Simulation summary

With HSE06, we obtain for a neutral B interstitial in r-BN (R3m) (50-atom cell) (remark: doubtful) a theoretical maximum bandgap in the neighbourhood of the Fermi energy of 1.634 eV. Experimentally, undoped BN (3-layer polytype, R3m) has an optical gap of 5.95 eV (8 K, micro-photoluminescence). With r2SCAN+D3(BJ), we obtain for the Au_Mg defect in Mg₂V₂O₇ (C2/c) (1 in 8) a theoretical maximum bandgap in the neighbourhood of the Fermi energy of 1.198 eV and a theoretical energy of the lowest unoccupied state relative to the highest occupied state of 0.821 eV. Calculations on InAl5N4As2 (R3) with DD-RSH-CAM yield a theoretical maximum bandgap in the neighbourhood of the Fermi energy of 1.606 eV and a theoretical energy of the lowest unoccupied state relative to the highest occupied state of 1.606 eV. Calculations on the P_Si defect in Ge₅Si (P2₁) (1 in 4) with HSE06 yield a theoretical maximum bandgap in the neighbourhood of the Fermi energy of 0.892 eV and a theoretical energy of the lowest unoccupied state relative to the highest occupied state of 0.000 eV.